According to HISS, the (110) surface of BeO (space group F-43m) (13.4 Å film) has a calculated band gap of 8.27 eV. When bulk BeO (wurtzite, P63mc) is measured, the band gap is 10.6 eV.
According to hybrid DFT (HSE06), the (110) surface of ScHfZn2 (space group P4/mmm) (6.9 Å film) has a density of states within about 0.2 eV of the Fermi level of 0.803 states/eV per atom.
At the SOGGA level, a substitutional zinc impurity at the aluminum site (13-fold site) in Ti₆Ir₇Al₁₆ (space group Fm3̄m, No. 225) (substitution level 1/16) (remark: doubtful) shows a density of states within about 0.4 eV of the Fermi level of 0.612 states/eV per atom.
At the DFT (PBEsol) level, BaMnS₂O₈ (space group P321, No. 150) shows a calculated widest gap near the Fermi level of 2.609 eV and a calculated gap between filled and empty levels of 2.609 eV.
At the DFT (PBEsol) level, a substitutional silicon impurity at the arsenic site in Pd₅CuAs (space group P4/mmm, No. 123) (substitution level 1/4) shows a substitution energy of -0.82 eV.
At the DFT (LDA) level, a neutral tungsten-site vacancy (site 1 of 2) in TaNbW₂Co₁₂ (space group P3m1, No. 156) (supercell size: 48 atoms, reference: pure elements) (remark: doubtful: it includes the strain energy of another functional's geometry) shows a formation energy of 5.09 eV.
According to hybrid DFT (HSE06), CoPt₂Ni (space group R3̄m, No. 166) has a calculated band gap of 0.00 eV.
According to hybrid DFT (HSE06), Be₁₂Cd₄Zn₈Te₂₃Br (space group P3m1, No. 156) (remark: doubtful) has a calculated widest gap near the Fermi level of 1.177 eV and a largest spin moment on one atom of 0.023 μB.
According to hybrid DFT (HSE06), a neutral Se-on-Te antisite (site 2 of 4) in Cd6ZnSe3Te4 (space group P1) (28-atom cell, from the pure elements) (remark: doubtful: it includes the strain energy of another functional's geometry) has a formation energy of -0.38 eV.
According to DFT (PBEsol), NbFe₂In (space group Fm3̄m, No. 225) has a volume of 13.9 Å³/atom.
According to DFT (PBEsol), a substitutional silver impurity at the niobium site in fergusonite lanthanum niobate (space group C2/c, No. 15) (substitution level 1/4) has a substitution energy of 12.54 eV.
At the DFT (r2SCAN) level, a substitutional phosphorus impurity at the tellurium site (site 1 of 2) in Sc₄SiTe₃ (space group I4/mmm, No. 139) (substitution level 1/15) shows a density of states within about 0.4 eV of the Fermi level of 0.430 states/eV per atom.
According to DFT (LDA), Cd substituting for Ag in Ca4MgAg (space group P4/mmm) (1 in 4) has a density of states within about 0.4 eV of the Fermi level of 0.937 states/eV per atom.
At the DFT (r2SCAN) level, Na₂ScSbS₄ (space group P2/m, No. 10) shows a shear modulus (Hill average) of 34.17 GPa, a Young's modulus (Hill average) of 84.09 GPa, a Poisson's ratio (Hill average) of 0.230, a longitudinal speed of sound in a polycrystal of 5.441 km/s, a transverse speed of sound in a polycrystal of 3.220 km/s and an elastic Debye temperature of 382.1 K.
At the rMS-RPBEl level, a sheet of WSnS4 (space group Cm) (1 layer) (remark: doubtful: it includes the strain energy of another functional's geometry) shows a formation energy of -0.19 eV/atom.
At the OFR2 level, a neutral scandium interstitial in ScAg₈ (space group I4/mmm, No. 139) (Ag-rich case, periodic cell with 27 atoms) (remark: doubtful: it includes the strain energy of another functional's geometry) shows a formation energy of 3.91 eV.